Calculated properties

We ran B3LYP on D022 tantalum trialuminide and found that its ΔEf is -0.42 eV per atom. In the lab, TaAl3 (I4/mmm) shows a formation enthalpy of -26.1 kcal/mol (298 K).
We ran OFR2 on carlinite (thallous sulfide) and found that its computed energy band gap is 0.95 eV. Experiment gives it a band gap of 1.12 eV (anti-CdI2-type superstructure, optical absorption).